cubic double perovskite Sr2MnWO6 / r2SCAN / volume: 13 Å³ per atom; vs lab value: Sr2MnWO6 (P21/c): volume = 12.92 Å³/atom (diffraction)
Zr2Ni [#140], at a pressure of 6 GPa / PBEsol / volume: 17 Å³ per atom; vs lab value: Zr2Ni (I4/mcm) at ambient pressure: volume = 18.32 Å³/atom (diffraction)
PdCuSn8 [#21] / revPBE / volume: 26 Å³ per atom
LaSb5O12 [#166], (0001) biaxial strain, ε = -1.2% / CHGNet 0.3.0+D3(BJ) (machine-learned potential) / volume: 14 Å³ per atom; vs lab value: unstrained LaSb5O12 (R-3m): volume = 13.96 Å³/atom (293 K, diffraction)